## NbP (P63/mmc, No. 194), started as NiAs type
PET-OMAD-S (machine-learned potential) results
energy relative to the I41md phase: 63.65 meV atom⁻¹

## CdPtLa2Ge2 (P-6m2, No. 187)
PET-OMAD-S (machine-learned potential) results
C44: 36.48 GPa

## CdSnO2 (P4mm, No. 99), at 4 GPa
PBE0@PBE results
theoretical energy band gap: 1.27 eV

## ordered Hf0.25Zr0.75O2 (P-42m, No. 111)
GGA-PBEsol results
theoretical energy band gap: 4.09 eV

## Al2NP (R3m, No. 160), +1% uniaxial strain along [11-20]
PBE+D3 results
atomic volume: 15.1 Å³ per atom

## InScO3 (R32, No. 155)
HSE results
theoretical energy band gap: 4.50 eV

## Li8GeO6 (R-3, No. 148), +1.6% biaxial strain in the (0001) plane, other dimensions held
HSE results
theoretical energy band gap: 5.76 eV

## Cr2Te3 (R-3)
PET-OMat-S (machine-learned potential) results
shear modulus (VRH average): 26.40 GPa
modulus of elasticity (Hill average): 62.74 GPa
C11: 70.83 GPa
C12: 16.93 GPa
C13: 19.52 GPa
C33: 50.88 GPa

## NiAs-type AlAs (P63/mmc)
BLYP results
formation enthalpy: -0.31 eV/atom
expt.: AlAs (F-43m): formation enthalpy = -0.603 eV/atom (298 K)

## hexagonal LaCl3, +1.2% biaxial strain in the (0001) plane
GGA-PBE results
wavenumber of the lowest-lying optical phonon at the Brillouin zone centre (negative if imaginary): 76.58 cm⁻¹
average ε_∞: 3.696
zero-frequency electronic refractive index (directional average): 1.923
birefringence (n_e − n_o): 0.100
expt.: unstrained LaCl3 (hexagonal, P63/m): electronic permittivity = 3.71 (single crystal, along c, IR reststrahlen reflection fit), refractive index = 1.9

## ZrN (P63/mmc, No. 194)
GGA-PBEsol results
atomic volume: 12.3 Å³ per atom
expt.: ZrN (Fm-3m): volume = 11.99 Å³/atom (diffraction)

## AlB3N4 (Imm2)
PBEsol+D3(BJ) results
remark: doubtful: it relaxed to a cell whose proportions differ from the given one's by over 8%
theoretical energy band gap: 3.01 eV

## In2GeSiO7 (Cm, No. 8)
PBE+D3(BJ) results
remark: doubtful: it includes the strain energy of another functional's geometry
formation enthalpy: -1.89 eV/atom

## CuTe, 2D sheet
GGA-PBE results
theoretical energy band gap: 0.00 eV

## FePtNi (P3m1)
GGA-PBEsol results
cell length a: 2.642 angstrom
c-axis lattice parameter: 6.255 angstrom
crystal density: 13.60 g/cm3
⟨d_NN⟩: 2.513 angstrom
minimum first-shell coordination distance d_min of Ni: 2.449 angstrom
maximum first-shell bond length around nickel: 2.661 angstrom

## MoNb5C3N3 (P3m1, No. 156), -0.75% biaxial strain in the (0001) plane
r²SCAN results
out-of-plane strain normal to (0001): 0.403 %

## ZnCaO2 (P-4m2, No. 115), -1.5% biaxial strain in the (001) plane
rigid-ion Morse (force field) results
remark: doubtful: it relaxed to a cell whose proportions differ from the given one's by over 8%
wavenumber of the lowest-lying optical phonon at the Brillouin zone centre (negative if imaginary): 179.4 cm⁻¹

## MoHfSr3O7 (I4mm, No. 107)
WC results
remark: doubtful: it includes the strain energy of another functional's geometry
formation enthalpy: -2.92 eV/atom

## Sc5GaN6 (P2/m)
optB88-vdW results
theoretical energy band gap: 0.34 eV

## Sr2RuNbO6 (C2/m)
MACE-MPA-0 (machine-learned potential) results
wavenumber of the lowest-lying optical phonon at the Brillouin zone centre (negative if imaginary): 53.25 cm⁻¹

## tetragonal BaTiO3 (P4mm)
GGA-PBE results
theoretical energy band gap: 1.77 eV
expt.: band gap = 3.2 eV (undoped)

## Cu (Fm-3m, No. 225)
GGA-PBEsol results
mean density of states in a window of roughly ±0.2 eV centred on E_F: 0.296 states/eV per atom
mean carrier speed at the Fermi energy: 10.99 10⁵ m/s
temperature of fusion (T_fus): 1407 K
expt.: melting point = 1084.6 °C (cubic)

## MgCaH4 (P21/m, No. 11), -1.5% biaxial strain in the (010) plane
HSE06@PBE results
theoretical energy band gap: 3.31 eV

## ordered Al0.5In0.5N (P2/m, No. 10), P2/m order with 67% unlike pairs
PBE0@PBE results
theoretical energy band gap: 3.06 eV
expt.: Al0.5In0.5N (alloy, wurtzite, P63mc): optical gap = 2.56 eV (film, sputtered on sapphire, degenerate n-type 10^20-10^21 cm-3, Burstein-Moss shifted)